Bi3Zn4Cs (P4/mmm, No. 123) | PET-OMat-S (machine-learned potential) (remark: without LO-TO splitting) | highest zone-center phonon frequency 152 cm-1
beta-Li3TaO4 (C2/c), +2% uniaxial strain along [001], other dimensions held | HSE06 hybrid DFT | computed smallest direct gap 6.308 eV | energy relative to the unstrained cell 2.187 meV/atom | uniaxial stress, positive in tension 4.081 GPa; vs expt.: unstrained Li3TaO4 (C2/c): smallest direct gap = 4.85 eV (diffuse reflectance)
ordered MgTiIrIn0.5Al0.5 (P-4m2, No. 115), biaxially strained by -0.5% in the (001) plane | HSE06 hybrid DFT | strain normal to the (001) plane 0.725 %
wurtzite ZnSe (P63mc, No. 186) | evGW0@r2SCAN | computed band gap 2.7 eV; vs expt.: band gap = 2.8 eV (wurtzite)
Ir2Nb5Zr (P-4m2, No. 115) | r2SCAN meta-GGA | volume 17 Å³/atom
BiSr2I (R-3m, No. 166) | mBJ | mean electron effective mass 0.45 m_e
ZnSr3O4 (Pm-3m, No. 221) | PBEsol+U | volume 15 Å³/atom
Cu6Si (R-3m) | r2SCAN+SOC | volume 12 Å³/atom